ZrNi₄Ga [F4̄3m, No. 216] / BEEF-vdW / density of states within about 0.2 eV of the Fermi level: 0.861 states/eV per atom
HfPdAgIn [F4̄3m, No. 216] / vdW-DF-cx / density of states within about 0.2 eV of the Fermi level: 0.380 states/eV per atom / mean Fermi velocity: 5.549 10⁵ m/s
HfTiWSi₆ [P2, No. 3] / AM05 / density of states within about 0.2 eV of the Fermi level: 0.253 states/eV per atom
Mg4Ag3In [P4/mmm] / r2SCAN+D3(BJ) / density of states within about 0.2 eV of the Fermi level: 0.245 states/eV per atom
Ti₂LiAl₃ [Cmmm, No. 65], lattice parameters set to Ti₂ZnAl₃ values / hybrid DFT (HSE06) / density of states within about 0.2 eV of the Fermi level: 0.296 states/eV per atom
Hf₂TiAl [P4/mmm, No. 123] / DFT (PBEsol) / density of states within about 0.2 eV of the Fermi level: 0.841 states/eV per atom / mean Fermi velocity: 2.360 10⁵ m/s / shear modulus (Hill average): 68.86 GPa / Young's modulus (Hill average): 172.6 GPa / elastic constant C11: 179.5 GPa / elastic constant C12: 82.10 GPa
TaPt [Cmcm, No. 63] / rMS-RPBEl / density of states within about 0.2 eV of the Fermi level: 0.876 states/eV per atom / mean Fermi velocity: 3.331 10⁵ m/s / energy relative to the P4/mmm structure: 101.5 meV/atom
LuSi2 [I41/amd] / MS0 / density of states within about 0.2 eV of the Fermi level: 0.323 states/eV per atom
L12 Fe3Ga [Pm-3m], -1% biaxial strain in the (001) plane / r2SCAN+SOC / density of states within about 0.2 eV of the Fermi level: 0.392 states/eV per atom / largest spin moment on one atom: 2.553 μB / largest orbital moment on one atom, in size: 0.045 μB [measured: unstrained Fe3Ga (Fm-3m): ordered moment 2.5 μB (for Fe)]
β-WC / r2SCAN+SOC / density of states within about 0.2 eV of the Fermi level: 0.518 states/eV per atom
VMoIrAu [Pmmm, No. 47], lattice parameters set to VMoIrRh values / MS-PBEl / density of states within about 0.2 eV of the Fermi level: 0.657 states/eV per atom / mean Fermi velocity: 3.954 10⁵ m/s
TiPdAuIn [F4̄3m, No. 216], lattice parameters set to TiPdCuIn values / DFT (r2SCAN) / density of states within about 0.2 eV of the Fermi level: 0.515 states/eV per atom / mean Fermi velocity: 4.641 10⁵ m/s / Drude plasma energy (mean over directions): 4.507 eV / resistivity times mean free path, ρλ (mean over directions): 12.40 10⁻¹⁶ Ω m²